We ran r2SCAN meta-GGA on the (001) facet of tetragonal dimanganese arsenide (6.3-Å-thick slab) and found that its net spin moment is 2.22 μ_B/atom.
We ran DFT (PBEsol) on a 2D sheet of PtSe$_{3}$TeTi and found that its a is 3.611 Å, its cell length b is 6.026 Å, its ⟨d$_{NN}$⟩ is 2.496 Å, its thickness between the outermost atoms is 3.397 Å and its average bond length from Se to its 3 closest atoms is 2.523 Å.
When a neutral Si vacancy (next to 5 Ge and 5 W) in WGeSi (Cm) (36-atom cell, from the pure elements) is calculated with DFT (PBEsol), the E$_{form}$ is 2.03 eV.
We ran PBE+D3(BJ) on a neutral Al self-interstitial in aluminium trichloride (R$\bar{3}$c, rhombohedral) (32-atom supercell) (remark: doubtful) and found that its net spin magnetic moment per cell is 0.023 μ_B and its largest local magnetic moment (spin contribution) is 0.003 μ_B.
We ran DFT (PBE) on the (11-20) surface of Pb3CdS4 (R-3m) (4.1 Å film) and found that its surface energy per unit area is 0.17 J/m2.
We ran DFT (PBEsol) on the (11-20) surface of Al4PAs2Sb (R3m) (4.1 Å film) and found that its ⟨d$_{NN}$⟩ is 2.398 Å, its geometric slab thickness excluding atomic radii is 3.048 Å and its minimum interatomic distance is 2.299 Å.
We ran r2SCAN meta-GGA on Ag-site Zn (site 3 of 3) in dyscrasite (Ag$_{3}$Sb) (Pmm2, orthorhombic) (site fraction 1/24) (remark: doubtful: it includes the strain energy of another functional's geometry) and found that its substitution energy is 0.07 eV.
When the (110) facet of stannic sulfide (I$\bar{4}$2d, tetragonal) (13.6-Å-thick slab) is calculated with DFT (PBEsol), the surface energy per unit area is 0.60 J/m2.
When In-site Sn in a sheet of indium(II) selenide (site fraction 1/24) is calculated with HSE06+D3(BJ), the largest local magnetic moment (spin contribution) is 0.119 μ_B.
We ran DFT (PBEsol) on the (10$\bar{1}$1) facet of BaCd$_{2}$Sb$_{2}$ (P$\bar{3}$m1, trigonal) (7.5-Å-thick slab) (remark: doubtful: it includes the strain energy of another functional's geometry) and found that its surface energy per unit area is 0.38 J/m2.
We ran DFT (PBE) on the (110) surface of chalcopyrite CuAlS2 (I-42d) (7.5 Å film) and found that its ⟨d$_{NN}$⟩ is 2.240 Å, its geometric slab thickness excluding atomic radii is 6.401 Å and its minimum interatomic distance is 2.174 Å.
When a 2D sheet of BiSb$_{3}$Te$_{6}$ (Pm, monoclinic) (2 layers thick) is calculated with PBE+D3(BJ), the ⟨d$_{NN}$⟩ is 3.025 Å, the thickness between the outermost atoms is 17.53 Å and the mean spacing of neighbouring layers is 10.08 Å.
We ran DFT (PBE) on a 2D sheet of PtSSe$_{3}$Sn and found that its calculated bandgap is 0.81 eV.
When ClFLi$_{2}$ (P4/mmm, tetragonal) is calculated with HSE06@PBE, the calculated bandgap is 7.92 eV.
When a 2D sheet of NbS$_{2}$Se$_{2}$Sn (Cm, monoclinic) (2 layers thick) is calculated with r2SCAN+rVV10, the workfunction is 5.64 eV.
When Sr2TaTiO6 (Fm-3m) is calculated with DFT (PBEsol), the density of states within about 0.4 eV of the Fermi energy is 0.203 states/eV per atom and the frequency of the highest optical mode at Γ in the computed cell is 817.7 1/cm.
When the (10$\bar{1}$0) facet of cinnabar mercury(II) telluride (P3$_{1}$21, trigonal) (6.5-Å-thick slab) is calculated with DFT (PBEsol), the surface energy per unit area is 0.26 J/m2.
When Si-site Sb (site 3 of 5) in C$_{6}$PbSi$_{5}$ (P3m1, trigonal) (site fraction 1/15) is calculated with DFT (PBE), the calculated HOMO-LUMO gap is 0.000 eV.
We ran DFT (PBE) on the (110) facet of CsF$_{6}$GeRb (F$\bar{4}$3m, cubic) (12.7-Å-thick slab) and found that its ⟨d$_{NN}$⟩ is 2.104 Å, its geometric slab thickness excluding atomic radii is 11.78 Å and its minimum interatomic distance is 1.819 Å.
We ran HSE06@PBE on N-site C (site 2 of 8) in GeN$_{4}$Si$_{2}$ (Pm, monoclinic) (site fraction 1/16) and found that its calculated largest E$_{g}$ near the Fermi energy is 1.814 eV, its calculated HOMO-LUMO gap is 1.727 eV, its net spin magnetic moment per cell is 1 μ_B and its largest local magnetic moment (spin contribution) is 0.231 μ_B.
When the (110) facet of gallium monoarsenide (4.1-Å-thick slab) is calculated with SevenNet-l3i5 (machine-learned potential), the surface energy per unit area is 0.46 J/m2. Experiment gives it a surface energy of 0.76 J/m² ((110) face, fracture surface energy).
We ran optB88-vdW on the (110) surface of NaBi (P4/mmm) (12.2 Å film) and found that its density of states within about 0.2 eV of the Fermi energy is 0.584 states/eV per atom.
When the (010) facet of CSiTi$_{2}$ (Pmc2$_{1}$, orthorhombic) (9.4-Å-thick slab) is calculated with DFT (PBEsol), the surface energy per unit area is 2.38 J/m2.
When a 2D sheet of α-germanium(II) selenide (Pnma, orthorhombic) (thickness 1 layer) is calculated with HSE06@PBE, the calculated bandgap is 1.49 eV. Measurements on GeSe (Pnma) find a band gap of 1.26 eV (nanostructure, 4 layers, diffuse reflectance).